Compound, Symmetry, System, lab value, Functional, Remark, Result
anti-CdCl2-type Cs2O, -, (0001) in-plane biaxial strain of +1.5%, unstrained Cs2O (R-3m): volume 33.10 Å³/atom (diffraction), r2SCAN+D3(BJ), -, V/N 33 Å3/atom
LiSnAs, "R-3m, No. 166", -, -, SCAN, doubtful: it includes the strain energy of another functional's geometry, formation energy per atom -0.4 eV atom⁻¹
Nb2Pt2GeSi, Pmc21, -, -, PET-OMat-S (machine-learned potential), -, lowest zone-center optical phonon frequency (negative if imaginary) 75.77 cm-1
ZrHfSe2Te2, P2/m, -, -, r2SCAN+rVV10, -, min. Zr–1NN distance 2.701 Å; largest Zr–ligand distance in the first coordination shell 2.898 Å
InSiO3, "P-31m, No. 162", -2% uniaxial strain parallel to [1-100], -, mBJ, -, hole effective mass (harmonic mean over directions) 1.266 m_0
WV4C5, P3m1, -, -, PET-MAD-S 1.6 (machine-learned potential), -, V/N 11 Å3/atom
GeC, "P3m1, No. 156", -, -, GFN1-xTB (tight binding), -, theoretical minimum direct energy gap 3.017 eV
Sc2PtAl4Si2, "I4/mmm, No. 139", -, -, SevenNet-0 (machine-learned potential), -, incompressibility 106 GPa